Computed values

Sc2Al3SiGe (space group P-1) (P-1 order with 100% unlike pairs) was studied in r²SCAN, where its density equals 3.734 g/cm³, its mean distance to the nearest neighbour equals 2.574 Å, its lattice constant a equals 5.222 Å, its lattice constant b equals 7.531 Å and its lattice constant c equals 7.532 Å.

beta-MgMoO4 (space group C2/m) was studied in r2SCANh, where its calculated band gap equals 5.10 eV. Measurements on it find a band gap of 4.97 eV (single crystal, optical absorption edge).

Within HSE, HfPdMn (space group I4mm, tetragonal) is found to have a formation energy of -0.49 eV per atom.

C14H12Cl6Si2 (space group P-1, triclinic) ((001) in-plane biaxial strain of +1.5%, no out-of-plane cell relaxation) was studied in rVV10, where its calculated smallest direct gap equals 3.972 eV.

Within HSE, W (space group Fd-3m, cubic) is found to have a calculated band gap of 0.00 eV. Experiment gives W (phase not stated) a band gap of 0 eV (a metal, no gap).

Within SCAN, InB3N3P (space group Amm2, orthorhombic) is found to have a density of states within about 0.2 eV of the Fermi level of 0.316 states/eV per atom.

Ta4Mo3 (space group C2/m) (+1% biaxial strain in the (001) plane, other dimensions held) was studied in MACE-MPA-0 (machine-learned potential), where its energy relative to the unstrained cell equals 6.067 meV/atom and its mean in-plane stress, positive in tension equals 5.533 GPa.

Ti2NbCu12 (space group I4/m) (at 5 GPa) was studied in HSE, where its calculated band gap equals 0.00 eV.